Calculated properties

| Compound | Space group | Case | Functional | Remark | Result | experiment |
|---|---|---|---|---|---|---|
| Li4Cu4PAs3 | Amm2 | - | MACE-MPA-0 (machine-learned potential) | - | E_form -0.4 eV/atom | - |
| Mn2HgSi | P4/mmm | - | PBEsol | - | net magnetization 1.2 μ_B/atom | - |
| LaLuAl2O6 | P-3m1 | - | MACE-MPA-0 (machine-learned potential) | without LO-TO splitting | highest phonon wavenumber at q = 0 (without LO–TO splitting) 831 cm⁻¹ | - |
| Pb3Zn3SSe5 | P3m1 | - | RPBE | - | average electron effective mass 1.15 m₀ | - |
| Mo4SSe7 | P3m1 | +2% biaxial strain in the (0001) plane, other dimensions held | GLLB-SC | - | computed E_g 0.5 eV | - |
| 1T-TaS2 | P-3m1 | - | LDA | - | mean density of states in a window of roughly ±0.2 eV centred on E_F 0.483 states/eV per atom; average electron speed at the Fermi level 5.417 10⁵ m/s | - |
| NiCO3 | R-3c | ↑↓↑↓ spin stacking of (10-10) planes | PBE | - | crystallographic density D_x 4.277 g/cm³; average nearest-neighbor distance 1.454 angstrom | NiCO3 (calcite type, R-3c): density = 4.39 g/cm³ |
| Sn4Ge3C | P-43m | - | PET-MAD-S 1.6 (machine-learned potential) | - | Voigt–Reuss–Hill shear modulus 30.79 GPa; VRH Young's modulus 79.68 GPa; elastic constant C11 94.83 GPa; elastic constant C12 49.39 GPa; elastic constant C44 37.73 GPa | - |
| Sr2ZrTiO6 | Fm-3m | - | PBEsol | - | computed E_g 2.4 eV | - |
| CuPt-ordered InGaP2 | - | - | PBE | without LO-TO splitting | highest phonon wavenumber at q = 0 (without LO–TO splitting) 339 cm⁻¹ | InGaP2 (alloy, F-43m): highest zone-centre phonon = 372 cm⁻¹ (infrared transmission) |
| Zn4SnSiO8 | I-4 | - | rigid-ion Morse (force field) | - | elastic constant C44 48.91 GPa; VRH Poisson's ratio 0.375; longitudinal wave velocity of the polycrystalline aggregate 5.666 km s⁻¹; transverse sound velocity v_t of the polycrystalline aggregate 2.536 km s⁻¹; Debye temperature Θ_D from the average sound velocity 368.2 K | - |
| Ni2GaSb | Pmn2_1 | +2.4% [001] uniaxial strain | PBE | - | mean density of states in a window of roughly ±0.2 eV centred on E_F 0.342 states/eV per atom | - |
| 1T-SnSe2 | P-3m1 | - | r2SCAN+rVV10 | without LO-TO splitting | highest phonon wavenumber at q = 0 (without LO–TO splitting) 254 cm⁻¹ | - |
| CdZnHg2Te4 | P-42m | - | Stillinger-Weber (force field) | - | average volume per atom 32 Å³/atom | - |
| YSc2InN4 | R-3m | uniaxial [0001] strain of -3.6%, laterally clamped | PBEsol | - | average electron effective mass 0.39 m₀ | - |
| 15R-SiC | - | - | PBE+D4 | - | average volume per atom 10 Å³/atom | SiC (P3m1): volume = 10.33 Å³/atom (diffraction) |